Relaxed structures from a DFT study of I on As's site in BAs (F-43m)

They can include metastable forms and reference structures, such as a clean host or a free molecule. Learned potentials proposed many of the starting structures, and made any amorphous part.

A periodic cell (As26B27I, charge +2), relaxed in r2SCAN with forces of up to 0.14 eV/Å left:
54
Lattice="-7.1767 0 7.1767 0 7.1767 7.1767 -7.1767 7.1767 0" pbc="T T T"
B -2.397 0.011 2.385
B -4.782 2.393 2.395
B -2.39 4.785 2.422
B -0.132 2.533 2.519
B -4.647 7.04 2.519
As -3.592 3.582 3.586
As -5.993 5.95 3.617
As -8.401 8.363 3.616
B -2.393 2.411 4.796
B -4.763 4.781 4.796
B -0.017 4.79 4.796
B -7.166 7.188 4.796
B -2.384 7.161 4.797
B -4.79 9.561 4.795
As -6.007 3.616 5.949
As -8.372 5.982 5.965
As -3.589 5.986 5.988
As -10.738 8.35 5.95
As -5.978 8.375 5.988
As -8.367 10.762 5.99
B -4.673 2.508 7.053
B -0.105 7.064 7.054
B -7.173 4.804 7.181
B -2.389 4.787 7.171
B -9.552 7.18 7.181
B -4.783 7.18 7.182
B -7.173 9.568 7.183
B -2.405 9.568 7.181
B -4.782 11.945 7.18
As -8.403 3.624 8.342
As -10.729 5.948 8.343
As -5.981 5.993 8.368
I -13.154 8.373 8.398
As -8.363 8.372 8.368
As -3.594 8.377 8.368
As -10.738 10.792 8.381
As -5.975 10.756 8.367
As -8.393 13.134 8.382
B -4.79 4.797 9.561
B -7.175 7.179 9.571
B -9.559 9.561 9.561
B -7.165 11.951 9.562
As -8.364 5.989 10.762
As -10.731 8.386 10.793
As -5.978 8.374 10.75
As -13.139 10.8 10.793
As -8.375 10.769 10.752
As -10.758 13.157 10.751
B -4.783 7.181 11.944
B -7.172 9.568 11.943
B -9.566 11.963 11.954
As -8.393 8.4 13.127
As -10.76 10.767 13.141
As -13.126 13.132 13.125

A periodic cell (As26B27I), relaxed in r2SCAN with forces of up to 0.25 eV/Å left:
54
Lattice="-7.1767 0 7.1767 0 7.1767 7.1767 -7.1767 7.1767 0" pbc="T T T"
B -4.782 2.39 2.402
B -2.398 4.793 2.399
B -4.718 7.114 2.438
B -9.576 7.168 2.409
B -0.104 2.498 2.504
As -3.588 3.59 3.579
As -5.991 5.977 3.577
As -8.383 8.368 3.594
B -7.156 2.373 4.836
B -2.383 2.401 4.777
B -9.563 4.782 4.795
B -4.772 4.802 4.773
B -0.008 4.78 4.779
B -11.966 7.189 4.827
B -7.167 7.183 4.787
B -2.408 7.168 4.774
B -4.788 9.564 4.787
As -5.95 3.621 5.964
As -8.359 5.982 5.974
As -3.58 5.973 5.981
As -10.721 8.393 5.958
As -5.978 8.373 5.984
As -8.38 10.775 5.984
B -4.508 2.637 7.044
B -0.228 6.922 7.062
B -7.157 4.788 7.186
B -9.553 7.189 7.178
B -4.777 7.173 7.181
B -7.178 9.574 7.181
B -2.394 9.552 7.185
B -4.791 11.948 7.178
B -9.569 11.964 7.201
I -13.199 8.418 8.244
As -8.392 3.611 8.346
As -10.752 5.972 8.333
As -5.968 5.985 8.379
As -8.363 8.38 8.376
As -3.59 8.363 8.379
As -10.707 10.813 8.4
As -5.984 10.758 8.375
As -8.415 13.104 8.398
B -7.17 7.18 9.578
B -9.55 9.575 9.587
B -7.179 11.944 9.585
B -11.948 11.972 9.586
As -8.371 5.985 10.755
As -10.759 8.386 10.753
As -5.975 8.371 10.779
As -13.149 10.781 10.772
As -8.354 10.751 10.793
As -10.769 13.164 10.786
As -8.403 8.346 13.139
As -13.17 13.12 13.137
As -10.762 10.755 13.15

A periodic cell (As26B27I, atomic moments summing to 1 μB), relaxed in r2SCAN:
54
Lattice="-7.1767 0 7.1767 0 7.1767 7.1767 -7.1767 7.1767 0" pbc="T T T"
B -2.39 2.385 0.011
B -4.793 4.792 0.014
B -4.782 2.392 2.403
B -7.175 4.784 2.398
B -2.39 4.786 2.401
B -9.576 7.176 2.401
B -0.091 2.47 2.518
B -4.689 7.104 2.513
As -3.587 3.588 3.586
As -5.982 5.982 3.597
As -8.376 8.366 3.602
B -7.163 2.383 4.812
B -2.373 2.396 4.771
B -9.567 4.785 4.796
B -4.776 4.799 4.771
B -0.003 4.775 4.773
B -11.967 7.189 4.812
B -7.173 7.178 4.798
B -2.405 7.177 4.773
B -4.784 9.57 4.799
As -5.96 3.621 5.963
As -8.369 5.979 5.989
As -3.588 5.983 5.975
As -10.721 8.387 5.957
As -5.979 8.374 5.983
As -8.369 10.765 5.976
B -4.551 2.603 7.04
B -0.223 6.971 7.043
B -7.164 4.779 7.191
B -9.565 7.187 7.188
B -4.781 7.178 7.184
B -7.176 9.569 7.184
B -9.565 11.964 7.182
I -13.148 8.373 8.147
As -8.376 3.592 8.373
As -10.756 5.979 8.372
As -5.976 5.983 8.377
As -8.368 8.376 8.377
As -3.589 8.372 8.376
As -10.711 10.813 8.381
As -5.98 10.764 8.376
As -8.419 13.114 8.382
B -7.174 7.178 9.58
B -9.557 9.573 9.578
B -11.957 11.964 9.575
As -8.371 5.983 10.764
As -10.757 8.383 10.779
As -5.978 8.373 10.77
As -13.152 10.767 10.776
As -8.362 10.763 10.776
As -10.77 13.161 10.775
As -8.409 8.362 13.135
As -13.171 13.129 13.14
As -10.766 10.768 13.166

A periodic cell (As26B27I, charge -2), relaxed in r2SCAN:
54
Lattice="-7.1767 0 7.1767 0 7.1767 7.1767 -7.1767 7.1767 0" pbc="T T T"
B -2.386 2.376 0.011
B -4.799 4.795 0.013
B -4.78 2.392 2.41
B -7.182 4.782 2.411
B -9.578 7.173 2.411
B -0.068 2.45 2.502
B -4.713 7.124 2.499
As -3.585 3.589 3.584
As -5.976 5.993 3.589
As -8.362 8.375 3.589
B -7.155 2.375 4.849
B -9.566 4.786 4.804
B -4.777 4.805 4.759
B -11.976 7.197 4.849
B -7.177 7.177 4.791
B -9.546 9.567 4.764
B -4.78 9.572 4.791
As -5.935 3.629 5.969
As -8.363 5.984 5.994
As -3.579 5.976 5.969
As -10.721 8.412 5.968
As -5.979 8.374 5.978
As -8.378 10.773 5.969
B -4.511 2.654 7.05
B -0.263 6.923 7.055
B -7.155 4.776 7.19
B -9.569 7.196 7.188
B -4.778 7.176 7.184
B -7.179 9.572 7.184
B -9.566 11.963 7.21
I -13.151 8.371 8.01
As -8.364 3.582 8.367
As -10.767 5.989 8.367
As -5.972 5.98 8.382
As -8.37 8.381 8.382
As -3.586 8.367 8.38
As -10.707 10.817 8.398
As -5.984 10.768 8.381
As -8.425 13.109 8.397
B -9.567 4.785 9.561
B -7.175 7.179 9.588
B -9.555 9.576 9.588
B -11.95 11.966 9.588
As -8.372 5.982 10.76
As -10.77 8.374 10.766
As -5.977 8.374 10.779
As -13.159 10.756 10.766
As -8.354 10.754 10.788
As -10.778 13.171 10.787
B -7.179 4.768 11.936
B -9.587 7.181 11.941
As -8.41 8.337 13.145
As -13.196 13.12 13.147
As -10.768 10.763 13.17

A periodic cell (As26B27I, charge -1, atomic moments summing to 0.5 μB), relaxed in r2SCAN:
54
Lattice="-7.1767 0 7.1767 0 7.1767 7.1767 -7.1767 7.1767 0" pbc="T T T"
B -2.387 2.378 0.01
B -4.797 4.793 0.012
B -4.782 2.392 2.406
B -7.181 4.781 2.41
B -9.575 7.171 2.41
B -0.072 2.457 2.496
B -4.714 7.122 2.485
As -3.584 3.589 3.583
As -5.981 5.987 3.587
As -8.369 8.37 3.589
B -7.157 2.377 4.84
B -9.566 4.786 4.798
B -4.774 4.803 4.768
B -0.004 4.77 4.769
B -11.973 7.195 4.84
B -7.174 7.178 4.793
B -2.408 7.176 4.77
B -9.548 9.572 4.769
B -4.783 9.57 4.793
As -5.939 3.627 5.965
As -8.367 5.982 5.989
As -3.58 5.976 5.976
As -10.721 8.409 5.963
As -5.979 8.374 5.981
As -8.375 10.771 5.976
B -4.513 2.648 7.048
B -0.258 6.922 7.051
B -7.158 4.778 7.19
B -9.568 7.194 7.187
B -4.778 7.175 7.184
B -7.178 9.573 7.185
B -9.566 11.962 7.204
I -13.158 8.379 8.083
As -8.371 3.588 8.365
As -10.762 5.986 8.364
As -5.971 5.982 8.38
As -8.369 8.381 8.381
As -3.586 8.367 8.379
As -10.71 10.815 8.391
As -5.984 10.767 8.379
As -8.42 13.109 8.39
B -9.567 4.786 9.569
B -7.173 7.179 9.584
B -9.557 9.577 9.588
B -11.951 11.966 9.587
As -8.372 5.982 10.76
As -10.765 8.379 10.765
As -5.977 8.374 10.78
As -13.154 10.763 10.766
As -8.355 10.755 10.788
As -10.776 13.17 10.787
As -8.41 8.34 13.139
As -13.19 13.122 13.142
As -10.766 10.765 13.165

A periodic cell (As63B64I), relaxed in r2SCAN with forces of up to 0.14 eV/Å left:
128
Lattice="-9.5689 0 9.5689 0 9.5689 9.5689 -9.5689 9.5689 0" pbc="T T T"
B -2.38 2.374 0.016
B -2.413 4.8 2.406
B -7.133 9.531 2.434
B -0.173 2.527 2.634
As -3.596 3.59 3.593
As -5.987 5.986 3.582
As -8.397 8.378 3.585
As -10.809 10.761 3.649
B -2.415 2.388 4.803
B -9.564 4.778 4.787
B -4.789 4.786 4.779
B -0.005 4.803 4.8
B -11.959 7.17 4.789
B -7.181 7.186 4.773
B -9.573 9.569 4.797
B -7.183 11.962 4.795
As -5.975 3.591 5.971
As -8.369 5.992 5.969
As -3.589 5.981 5.978
As -10.765 8.369 5.989
As -5.987 8.379 5.977
As -13.157 10.77 5.974
As -8.376 10.767 5.985
As -10.77 13.158 5.983
B -4.76 2.388 7.146
B -9.548 2.374 7.193
B -11.95 4.773 7.184
B -7.161 4.802 7.154
B -14.35 7.173 7.178
B -9.565 7.169 7.182
B -4.788 7.178 7.172
B -0.005 7.159 7.154
B -16.737 9.564 7.18
B -11.96 9.568 7.175
B -7.179 9.568 7.179
B -2.411 9.555 7.157
B -9.571 11.961 7.179
B -4.781 11.957 7.181
B -11.959 14.348 7.179
B -7.178 14.352 7.176
As -8.337 3.611 8.345
As -15.484 10.767 8.326
As -10.753 5.965 8.382
As -5.976 5.988 8.37
As -13.148 8.369 8.37
As -8.371 8.37 8.375
As -3.596 8.37 8.37
As -10.765 10.766 8.372
As -5.98 10.764 8.375
As -13.156 13.159 8.368
As -8.373 13.158 8.372
As -10.767 15.548 8.371
B -6.885 2.575 9.362
B -0.177 9.332 9.405
B -9.55 4.756 9.585
B -4.762 4.81 9.569
B -11.953 7.169 9.57
B -7.172 7.173 9.57
B -2.412 7.159 9.569
B -14.34 9.571 9.561
B -9.567 9.567 9.568
B -4.787 9.563 9.572
B -11.957 11.962 9.564
B -7.176 11.958 9.569
B -9.571 14.348 9.566
B -4.782 14.347 9.571
B -7.184 16.735 9.564
As -15.549 8.378 10.737
I -18.049 10.883 10.653
As -10.792 3.61 10.791
As -13.166 5.99 10.766
As -8.366 5.975 10.77
As -10.761 8.371 10.763
As -5.979 8.37 10.767
As -13.152 10.768 10.759
As -8.37 10.763 10.766
As -3.591 10.758 10.773
As -15.489 13.196 10.757
As -10.763 13.157 10.763
As -5.98 13.155 10.766
As -8.376 15.545 10.761
As -13.157 15.555 10.764
As -10.802 17.894 10.767
B -14.362 7.184 11.957
B -9.565 7.173 11.961
B -11.957 9.569 11.956
B -7.173 9.565 11.963
B -14.338 11.964 11.954
B -9.566 11.958 11.959
B -4.786 11.956 11.964
B -16.741 14.342 11.964
B -7.178 14.349 11.958
B -11.959 14.352 11.959
B -14.354 16.741 11.966
B -9.572 16.732 11.956
B -11.966 19.129 11.972
As -13.159 8.38 13.148
As -10.767 5.988 13.158
As -8.369 8.37 13.157
As -15.547 10.793 13.155
As -10.759 10.764 13.156
As -5.98 10.764 13.159
As -17.949 13.19 13.208
As -13.147 13.158 13.161
As -8.37 13.155 13.157
As -15.546 15.543 13.162
As -10.764 15.544 13.161
As -13.16 17.937 13.165
B -11.965 7.178 14.348
B -14.36 9.57 14.345
B -9.563 9.565 14.351
B -11.952 11.956 14.356
B -7.173 11.956 14.352
B -14.347 14.347 14.358
B -16.741 16.741 14.352
B -14.354 19.133 14.354
As -10.767 8.374 15.539
As -13.166 10.767 15.539
As -17.942 15.551 15.545
As -15.547 17.941 15.55
As -8.363 10.758 15.551
As -10.752 13.148 15.561
As -15.546 13.158 15.555
As -13.15 15.544 15.557
As -10.79 10.747 17.915
As -13.146 13.15 17.949
As -15.547 15.547 17.94
As -17.946 17.897 17.906

A periodic cell (As63B64I, charge -1, atomic moments summing to 0.5 μB), relaxed in r2SCAN:
128
Lattice="-9.5689 0 9.5689 0 9.5689 9.5689 -9.5689 9.5689 0" pbc="T T T"
B -2.391 2.381 0.009
B -4.777 7.166 2.387
B -7.077 9.468 2.466
B -0.239 2.597 2.631
As -3.587 3.588 3.586
As -5.979 5.98 3.582
As -8.388 8.365 3.589
As -10.799 10.768 3.614
B -7.172 2.391 4.787
B -9.567 4.78 4.788
B -4.783 4.782 4.777
B -7.175 7.177 4.774
B -14.359 9.568 4.791
B -9.576 9.57 4.78
B -11.976 11.948 4.795
B -7.186 11.961 4.778
As -5.971 3.592 5.975
As -8.372 5.994 5.971
As -3.588 5.98 5.979
As -10.767 8.374 5.98
As -5.982 8.374 5.975
As -13.157 10.774 5.978
As -8.379 10.766 5.976
As -10.767 13.156 5.975
B -9.554 2.382 7.197
B -11.959 4.781 7.183
B -7.163 4.802 7.157
B -14.355 7.178 7.182
B -9.568 7.178 7.177
B -4.785 7.178 7.174
B -0.007 7.155 7.161
B -16.746 9.57 7.201
B -11.96 9.571 7.175
B -7.179 9.569 7.171
B -2.407 9.559 7.161
B -14.326 11.962 7.154
B -9.573 11.961 7.173
B -4.789 11.96 7.176
B -11.956 14.346 7.177
B -7.182 14.351 7.175
As -8.344 3.626 8.344
As -15.494 10.785 8.333
As -10.758 5.976 8.377
As -5.973 5.988 8.372
As -13.15 8.377 8.37
As -8.371 8.375 8.371
As -3.592 8.369 8.372
As -10.764 10.767 8.369
As -5.983 10.764 8.373
As -13.152 13.164 8.368
As -8.376 13.156 8.37
As -10.771 15.545 8.37
B -6.897 2.623 9.373
B -0.214 9.329 9.414
B -9.557 4.772 9.578
B -11.957 7.176 9.568
B -7.172 7.178 9.568
B -14.348 9.573 9.566
B -9.569 9.568 9.568
B -4.787 9.563 9.57
B -11.956 11.964 9.564
B -7.178 11.961 9.568
B -9.574 14.347 9.566
B -14.326 14.378 9.575
B -4.787 14.35 9.571
B -11.982 16.721 9.572
B -7.184 16.74 9.568
I -17.872 10.723 10.609
As -15.523 8.349 10.747
As -10.791 3.611 10.773
As -13.16 5.988 10.762
As -8.367 5.981 10.766
As -10.761 8.373 10.764
As -5.982 8.373 10.765
As -13.151 10.771 10.76
As -8.373 10.765 10.765
As -3.593 10.759 10.77
As -15.492 13.214 10.767
As -10.764 13.157 10.762
As -5.982 13.155 10.765
As -8.38 15.543 10.761
As -13.157 15.555 10.766
As -10.816 17.895 10.772
B -11.975 4.798 11.953
B -9.568 7.176 11.963
B -4.788 7.175 11.964
B -11.959 9.568 11.959
B -7.175 9.567 11.963
B -14.339 11.966 11.958
B -9.568 11.96 11.961
B -4.787 11.958 11.964
B -16.745 14.35 11.964
B -11.959 14.351 11.96
B -7.179 14.35 11.96
B -9.577 16.732 11.959
B -11.969 19.129 11.969
As -10.765 5.981 13.154
As -13.157 8.373 13.151
As -8.371 8.374 13.158
As -15.536 10.78 13.162
As -10.761 10.765 13.158
As -5.981 10.765 13.159
As -17.958 13.181 13.179
As -13.149 13.161 13.16
As -8.372 13.155 13.159
As -10.768 15.545 13.16
As -15.551 15.554 13.161
As -13.169 17.941 13.162
B -11.961 7.174 14.348
B -14.35 9.567 14.35
B -9.564 4.797 14.362
B -9.567 9.566 14.357
B -11.955 11.96 14.358
B -14.354 14.352 14.354
B -16.744 16.748 14.359
B -11.964 16.744 14.353
As -10.766 8.369 15.544
As -13.165 10.771 15.545
As -15.554 13.159 15.546
As -17.945 15.552 15.546
As -8.366 10.763 15.555
As -10.756 13.153 15.563
As -13.159 15.552 15.553
As -15.553 17.948 15.558
As -10.795 10.751 17.922
As -13.156 13.154 17.944
As -15.553 15.547 17.94
As -17.961 17.899 17.91

A periodic cell (As63B64I, charge +2), relaxed in r2SCAN with forces of up to 0.13 eV/Å left:
128
Lattice="-9.5689 0 9.5689 0 9.5689 9.5689 -9.5689 9.5689 0" pbc="T T T"
B -4.784 4.781 0.002
B -2.409 4.802 2.406
B -4.769 7.162 2.404
B -0.142 2.532 2.534
B -7.042 9.432 2.524
As -3.599 3.59 3.587
As -5.981 5.972 3.585
As -8.387 8.336 3.622
As -10.806 10.752 3.627
B -2.411 2.409 4.801
B -9.564 4.781 4.781
B -4.783 4.788 4.784
B -0.015 4.803 4.801
B -11.96 7.177 4.782
B -7.163 7.161 4.798
B -2.394 7.178 4.783
B -9.566 9.572 4.796
B -4.769 9.556 4.798
B -7.18 11.959 4.794
As -5.979 3.589 5.968
As -8.374 5.98 5.978
As -3.588 5.982 5.978
As -10.768 8.368 5.984
As -5.981 8.373 5.986
As -13.157 10.76 5.979
As -8.373 10.765 5.988
As -10.766 13.158 5.989
B -4.767 2.408 7.158
B -11.96 4.785 7.176
B -7.161 4.801 7.158
B -2.394 4.788 7.174
B -9.563 7.179 7.177
B -4.784 7.177 7.173
B -0.014 7.162 7.159
B -11.957 9.574 7.177
B -7.176 9.57 7.179
B -2.408 9.554 7.159
B -9.569 11.962 7.179
B -4.786 11.957 7.176
B -7.18 14.351 7.176
As -8.385 3.625 8.333
As -15.51 10.749 8.331
As -10.767 5.987 8.367
As -5.98 5.991 8.371
As -13.149 8.367 8.365
As -8.372 8.376 8.373
As -3.598 8.373 8.37
As -10.762 10.765 8.373
As -5.981 10.764 8.372
As -13.147 13.157 8.371
As -8.372 13.155 8.373
As -10.764 15.539 8.371
B -7.032 2.533 9.424
B -0.136 9.429 9.431
B -9.566 4.796 9.569
B -4.767 4.803 9.552
B -11.958 7.178 9.572
B -7.177 7.182 9.567
B -2.409 7.16 9.552
B -14.337 9.57 9.567
B -9.567 9.571 9.569
B -4.788 9.57 9.567
B -11.957 11.961 9.567
B -7.176 11.96 9.568
B -2.403 11.958 9.569
B -9.569 14.348 9.567
B -7.179 16.73 9.567
As -15.514 8.337 10.747
As -10.801 3.626 10.751
As -13.157 5.981 10.761
As -8.374 5.99 10.762
As -10.763 8.375 10.763
As -5.983 8.376 10.761
I -17.944 10.779 10.76
As -13.148 10.763 10.762
As -8.372 10.766 10.762
As -3.597 10.766 10.762
As -15.511 13.197 10.776
As -10.763 13.155 10.763
As -5.982 13.155 10.762
As -8.372 15.54 10.762
As -13.156 15.55 10.767
As -10.804 17.904 10.776
B -7.179 4.799 11.956
B -9.569 7.182 11.959
B -4.787 7.18 11.954
B -11.956 9.569 11.959
B -7.178 9.571 11.957
B -2.407 9.572 11.956
B -14.34 11.959 11.955
B -9.567 11.96 11.958
B -4.789 11.962 11.959
B -7.176 14.349 11.958
B -11.959 14.351 11.955
B -9.567 16.731 11.956
As -10.765 5.99 13.156
As -13.149 8.373 13.155
As -8.372 8.376 13.152
As -15.515 10.778 13.189
As -10.762 10.765 13.153
As -5.983 10.765 13.152
As -17.929 13.197 13.193
As -13.152 13.161 13.159
As -8.372 13.154 13.152
As -10.769 15.542 13.16
As -15.545 15.556 13.158
As -13.162 17.936 13.158
B -7.181 7.179 14.348
B -9.569 9.569 14.346
B -4.786 9.573 14.348
B -11.959 11.957 14.349
B -7.176 11.962 14.346
B -14.353 14.354 14.351
As -10.764 8.373 15.537
As -13.156 10.766 15.547
As -8.373 10.765 15.537
As -10.769 13.16 15.542
As -13.155 15.548 15.547
As -17.938 15.551 15.549
As -15.544 17.935 15.539
As -15.545 13.16 15.551
B -7.178 9.57 16.726
B -9.566 11.958 16.731
B -14.352 16.745 16.743
As -10.799 10.775 17.904
As -13.161 13.158 17.935
As -15.543 15.541 17.935
As -17.926 17.906 17.902

A periodic cell (As63B64I), relaxed in r2SCAN with forces of up to 0.24 eV/Å left:
128
Lattice="-9.5689 0 9.5689 0 9.5689 9.5689 -9.5689 9.5689 0" pbc="T T T"
B -7.185 7.181 0.009
B -2.394 4.786 2.392
B -4.767 7.159 2.401
B -0.121 2.512 2.51
B -7.01 9.4 2.598
As -3.588 3.585 3.584
As -5.979 5.974 3.59
As -8.373 8.332 3.631
As -10.785 10.747 3.606
B -4.787 0.003 4.784
B -2.395 2.394 4.786
B -4.782 4.781 4.78
B -0.001 4.788 4.787
B -11.962 7.178 4.784
B -7.172 7.156 4.801
B -9.564 9.566 4.792
B -4.765 9.565 4.801
B -7.175 11.956 4.792
As -5.979 3.591 5.973
As -8.372 5.981 5.98
As -3.588 5.98 5.978
As -10.767 8.371 5.984
As -5.978 8.37 5.983
As -13.152 10.765 5.975
As -8.37 10.762 5.985
As -10.763 13.154 5.979
B -7.186 0.01 7.181
B -4.767 2.402 7.158
B -11.963 4.786 7.175
B -7.173 4.801 7.156
B -2.39 4.782 7.173
B -14.359 7.182 7.179
B -9.567 7.178 7.175
B -4.786 7.177 7.177
B -0.009 7.16 7.159
B -11.963 9.57 7.178
B -7.174 9.566 7.178
B -2.408 9.565 7.157
B -9.569 11.96 7.177
B -4.786 11.959 7.176
B -7.179 14.354 7.179
As -8.377 3.631 8.332
As -15.517 10.776 8.339
As -10.768 5.987 8.369
As -5.978 5.983 8.369
As -13.163 8.377 8.375
As -8.372 8.373 8.372
As -3.591 8.37 8.37
As -10.765 10.765 8.373
As -5.981 10.764 8.372
As -13.152 13.16 8.37
As -8.374 13.156 8.373
As -10.767 15.543 8.37
B -6.998 2.614 9.386
B -0.216 9.392 9.39
B -9.566 4.795 9.564
B -4.764 4.801 9.564
B -11.963 7.18 9.569
B -7.175 7.179 9.565
B -2.408 7.157 9.564
B -14.359 9.578 9.577
B -9.569 9.569 9.568
B -4.787 9.567 9.565
B -11.96 11.963 9.568
B -7.177 11.961 9.568
B -2.403 11.957 9.565
B -9.572 14.351 9.568
B -4.788 14.354 9.569
As -10.783 3.607 10.745
I -17.896 10.722 10.731
As -13.152 5.976 10.763
As -8.371 5.986 10.76
As -15.517 8.342 10.776
As -10.765 8.374 10.764
As -5.982 8.374 10.762
As -13.154 10.768 10.767
As -8.374 10.766 10.763
As -3.595 10.762 10.761
As -15.511 13.201 10.767
As -10.766 13.157 10.764
As -5.982 13.156 10.764
As -8.376 15.545 10.767
As -13.157 15.551 10.764
As -10.806 17.903 10.766
B -7.175 4.794 11.956
B -9.568 7.179 11.959
B -4.786 7.178 11.958
B -11.959 9.57 11.962
B -7.177 9.57 11.958
B -2.402 9.566 11.955
B -14.35 11.962 11.961
B -9.57 11.962 11.96
B -4.787 11.96 11.959
B -11.961 14.353 11.96
B -7.178 14.351 11.962
B -9.57 16.741 11.962
As -10.762 5.981 13.153
As -13.151 8.372 13.158
As -8.373 8.377 13.154
As -15.51 10.767 13.199
As -10.766 10.767 13.157
As -5.983 10.765 13.155
As -17.924 13.177 13.174
As -13.155 13.16 13.158
As -8.374 13.157 13.156
As -10.768 15.548 13.159
As -15.548 15.556 13.159
As -13.163 17.94 13.158
B -11.958 7.175 14.349
B -9.571 9.57 14.35
B -7.178 11.963 14.35
B -7.179 7.181 14.352
B -11.962 11.962 14.352
B -14.354 14.355 14.353
B -9.57 14.354 14.352
As -10.767 8.373 15.542
As -13.156 10.765 15.549
As -8.376 10.769 15.545
As -10.768 13.161 15.546
As -17.939 15.546 15.544
As -15.548 13.16 15.553
As -13.161 15.553 15.551
As -15.554 17.947 15.553
B -9.571 11.963 16.739
As -10.806 10.769 17.901
As -13.163 13.16 17.937
As -15.553 15.556 17.944
As -17.951 17.911 17.909

A periodic cell (As63B64I, charge +1, atomic moments summing to 0.5 μB), relaxed in r2SCAN with forces of up to 0.14 eV/Å left:
128
Lattice="-9.5689 0 9.5689 0 9.5689 9.5689 -9.5689 9.5689 0" pbc="T T T"
B -7.177 4.782 2.395
B -2.408 4.798 2.402
B -4.775 7.168 2.401
B -0.155 2.497 2.546
B -7.074 9.426 2.531
As -3.597 3.589 3.591
As -5.982 5.978 3.589
As -8.392 8.331 3.631
As -10.813 10.751 3.637
B -4.786 0.002 4.784
B -7.174 2.395 4.78
B -2.411 2.398 4.802
B -9.566 4.782 4.785
B -4.785 4.787 4.783
B -0.01 4.797 4.797
B -11.963 7.174 4.788
B -7.17 7.165 4.798
B -2.394 7.178 4.785
B -9.574 9.568 4.804
B -4.775 9.562 4.796
B -7.184 11.956 4.795
As -5.977 3.592 5.973
As -8.375 5.988 5.971
As -3.589 5.982 5.98
As -10.77 8.364 5.993
As -5.981 8.372 5.985
As -13.15 10.763 5.975
As -8.375 10.762 5.992
As -10.768 13.158 5.987
B -4.753 2.397 7.145
B -7.17 4.816 7.145
B -7.174 0.01 7.17
B -9.559 2.391 7.175
B -11.959 4.781 7.179
B -2.392 4.787 7.177
B -14.353 7.176 7.177
B -9.565 7.174 7.181
B -4.785 7.179 7.176
B -0.01 7.168 7.166
B -11.96 9.571 7.18
B -7.177 9.565 7.181
B -2.406 9.56 7.165
B -9.572 11.961 7.181
B -4.787 11.958 7.18
B -7.181 14.351 7.179
As -8.358 3.634 8.323
As -15.499 10.775 8.324
As -10.763 5.976 8.375
As -5.977 5.986 8.369
As -13.154 8.369 8.372
As -8.372 8.371 8.376
As -3.595 8.372 8.372
As -10.764 10.764 8.376
As -5.984 10.764 8.375
As -13.149 13.16 8.37
As -8.374 13.155 8.375
As -10.767 15.546 8.374
B -6.894 2.661 9.29
B -0.141 9.426 9.47
B -9.556 4.784 9.572
B -4.755 4.815 9.564
B -11.958 7.176 9.57
B -7.173 7.178 9.566
B -2.409 7.163 9.562
B -14.345 9.578 9.564
B -9.568 9.568 9.57
B -4.79 9.566 9.568
B -11.957 11.964 9.567
B -7.178 11.96 9.57
B -2.402 11.953 9.576
B -9.571 14.351 9.568
B -4.787 14.35 9.572
B -7.182 16.736 9.573
As -15.522 8.35 10.75
As -10.796 3.616 10.76
As -13.16 5.982 10.762
As -8.37 5.985 10.764
As -10.763 8.372 10.765
As -5.983 8.372 10.765
I -17.972 10.739 10.798
As -13.15 10.766 10.763
As -8.373 10.764 10.765
As -3.601 10.762 10.768
As -15.5 13.201 10.753
As -10.764 13.155 10.765
As -5.984 13.156 10.766
As -8.375 15.54 10.767
As -13.148 15.556 10.767
As -10.81 17.898 10.781
B -7.178 4.785 11.95
B -9.569 7.177 11.961
B -4.788 7.174 11.958
B -11.959 9.569 11.96
B -7.178 9.568 11.96
B -2.412 9.567 11.965
B -14.348 11.962 11.952
B -9.568 11.96 11.961
B -4.79 11.962 11.964
B -11.96 14.351 11.959
B -9.572 16.729 11.963
As -10.767 5.986 13.158
As -13.154 8.374 13.157
As -8.372 8.372 13.155
As -15.525 10.775 13.18
As -10.764 10.764 13.156
As -5.984 10.763 13.157
As -17.936 13.182 13.186
As -13.155 13.156 13.158
As -8.373 13.155 13.156
As -15.55 15.546 13.158
As -10.772 15.539 13.163
As -13.168 17.932 13.163
B -7.178 7.176 14.352
B -9.568 9.569 14.35
B -11.959 11.959 14.353
B -14.354 14.349 14.352
As -10.766 8.374 15.543
As -13.158 10.768 15.549
As -8.371 10.766 15.542
As -15.549 17.939 15.548
As -15.549 13.158 15.554
As -10.764 13.155 15.55
As -13.158 15.544 15.55
As -17.94 15.55 15.551
As -10.79 10.77 17.916
As -13.159 13.156 17.941
As -15.548 15.546 17.939
As -17.931 17.919 17.916

A periodic cell (As26B27I, charge +1, atomic moments summing to 0.5 μB), relaxed in r2SCAN with forces of up to 0.11 eV/Å left:
54
Lattice="-7.1767 0 7.1767 0 7.1767 7.1767 -7.1767 7.1767 0" pbc="T T T"
B -4.782 2.39 2.399
B -2.389 4.783 2.407
B -0.099 2.495 2.493
B -4.678 7.07 2.493
As -3.587 3.586 3.582
As -5.985 5.959 3.601
As -8.388 8.366 3.6
B -4.794 0.013 4.806
B -7.16 2.376 4.807
B -2.383 2.401 4.784
B -9.566 4.783 4.791
B -4.772 4.788 4.785
B -0.007 4.779 4.785
B -7.164 7.185 4.787
B -2.396 7.166 4.785
B -4.792 9.557 4.787
As -5.972 3.618 5.965
As -8.365 5.984 5.969
As -3.588 5.98 5.986
As -10.728 8.379 5.962
As -5.979 8.371 5.986
As -8.368 10.763 5.985
B -4.565 2.606 7.051
B -0.213 6.96 7.052
B -7.167 4.795 7.182
B -9.554 7.183 7.182
B -4.783 7.176 7.185
B -7.174 9.567 7.185
B -2.401 9.56 7.183
B -4.789 11.947 7.182
B -9.566 11.96 7.186
As -8.391 3.608 8.349
As -10.741 5.957 8.348
I -13.153 8.371 8.321
As -5.977 5.985 8.375
As -8.365 8.372 8.376
As -3.591 8.37 8.376
As -10.715 10.811 8.388
As -5.979 10.758 8.376
As -8.417 13.108 8.389
B -4.781 4.797 9.575
B -7.174 7.175 9.576
B -2.401 7.176 9.575
B -9.553 9.567 9.575
B -7.175 11.946 9.575
As -8.37 5.981 10.76
As -10.744 8.377 10.777
As -5.978 8.371 10.764
As -13.148 10.783 10.777
As -8.364 10.756 10.781
As -10.767 13.162 10.78
As -8.403 8.364 13.14
As -10.767 10.758 13.146
As -13.16 13.124 13.141
